Calculated properties

MACE-MPA-0 (machine-learned potential) predicts that Ba$_2$PbGeO$_6$ in P4/mmm has a bulk modulus B of 119 GPa.

Measurements on FeSe (P4/nmm) find a bulk modulus of 31 GPa (high-resolution neutron powder diffraction). PET-OMat-S (machine-learned potential) predicts that FeSe in P6$_3$mc (remark: not the ground state) has a bulk modulus B of 34 GPa.

PET-OMat-S (machine-learned potential) predicts that HfSiC2 in R3m has a bulk modulus B of 160 GPa.

rVV10 gives GeSc$_2$Sb$_2$Te$_7$ in P3m1 a bulk modulus B of 37 GPa.

Measurements on LaAlO3 (R-3c) find a bulk modulus of 190 GPa. GGA-PBE predicts that rhombohedral LaAlO$_3$ in R$\bar{3}$c has a bulk modulus B of 181 GPa.

As measured, NbC (Fm-3m) has a bulk modulus of 300 GPa (room-temperature experiment of Brown et al. 1966). GGA-PBEsol predicts that rock-salt NbC in Fm-3m has a bulk modulus B of 322 GPa.

PET-MAD-S 1.6 (machine-learned potential) gives Pb$_3$Si$_7$ in R3m a bulk modulus B of 62 GPa.

PET-OMat-S (machine-learned potential) gives ordered Sn$_{0.5}$Ge$_{0.5}$C$_3$ in P$\bar{4}$2m a bulk modulus B of 217 GPa.

PET-MAD-S 1.6 (machine-learned potential) predicts that TaVC2 in P63mc (remark: doubtful: the cell is unstable against strain in DFT) has a bulk modulus B of 214 GPa.

GGA-PBEsol predicts that Ga4PAs3 in Pmm2 has a bulk modulus B of 73 GPa.

GGA-PBEsol gives TiSiO$_4$ in F$\bar{4}$3m (starting from the F$\bar{4}$3m structure) a bulk modulus B of 116 GPa.

GGA-PBEsol predicts that Ta2Ga3 in P4/m has a bulk modulus B of 160 GPa.

MACE-MPA-0 (machine-learned potential) predicts that CuPt-ordered InP$_{0.5}$As$_{0.5}$ in R3m has a bulk modulus B of 60 GPa.

PET-OMAD-S (machine-learned potential) gives TaZn3 in Pm-3m a bulk modulus B of 127 GPa.

MACE-MPA-0 (machine-learned potential) predicts that LiTaRu$_2$ in Fm$\bar{3}$m has a bulk modulus B of 170 GPa.

Measurements on CuCl (sphalerite, F-43m) find a bulk modulus of 39.3 GPa. SevenNet-l3i5 (machine-learned potential) predicts that wurtzite CuCl in P63mc has a bulk modulus B of 51 GPa.